Computed values

HfNbBi2 (P2_1/m) by r2SCAN+D4 => atomic volume 26.3 Å³/atom
W5NiIr4 (P4/m) by r2SCAN => atomic volume 14.5 Å³/atom
BiScTeO6 (P-31c) by r2SCAN => atomic volume 13.5 Å³/atom
BiInO3 (bismuth indate) (R3c) by r2SCAN+rVV10 => atomic volume 14.2 Å³/atom; vs observed: BiInO3 (Pna21): volume = 13.99 Å³/atom (diffraction)